PET-OMat-S (machine-learned potential) predicts that YGaCu2Te4 (P2/m) (remark: without LO-TO splitting) has a highest phonon wavenumber at q = 0 (without LO–TO splitting) of 173 1/cm. GW (G0W0 from r2SCAN) predicts that lanthanum fluoroselenide (R$\bar{3}$m, #166) has a calculated band-gap energy of 3.4 eV. Measurements on LaSeF (P4/nmm) find a band gap of 2.2 eV. r2SCAN meta-GGA predicts that CaHgO$_2$ (P6$_3$/mmc, #194) has a directionally averaged hole effective mass (harmonic mean) of 1.223 m_e. r2SCAN meta-GGA gives SrLu$_2$S$_2$H$_4$ (I4/mmm, #139) (under uniaxial strain of -0.5% in the [100] direction) (remark: without LO-TO splitting) a highest phonon wavenumber at q = 0 (without LO–TO splitting) of 1138 1/cm. HSE06+D3(BJ) predicts that C$_2$Cl$_4$S$_2$ (P2$_1$/c, #14) (at 6 GPa) has a calculated band-gap energy of 4.0 eV. r2SCAN meta-GGA gives SrNiCuSi (R3m, #160) (at the lattice parameters of SrNiCuGa) a D(E) averaged from about 0.2 eV below to about 0.2 eV above E$_F$ of 0.485 states/eV per atom, an avg. Fermi velocity v$_F$ of 5.253 10⁵ m/s, an intraband plasma frequency ω$_p$ (isotropic average) of 4.769 eV, an ω$_p$ (basal plane) of 5.763 eV, a mean ρ$_0$ × λ over crystal directions of 14.57 10⁻¹⁶ Ω m² and a product of resistivity and electron mean free path in the ab plane of 10.14 10⁻¹⁶ Ω m². PET-MAD-S 1.6 (machine-learned potential) predicts that calcium hexafluoroplumbate(IV) (R$\bar{3}$, #148) has an incompressibility of 7 GPa. HSE06 hybrid DFT gives ScInSb$_2$S$_6$ (R3m, #160) a calculated lowest direct bandgap of 1.233 eV.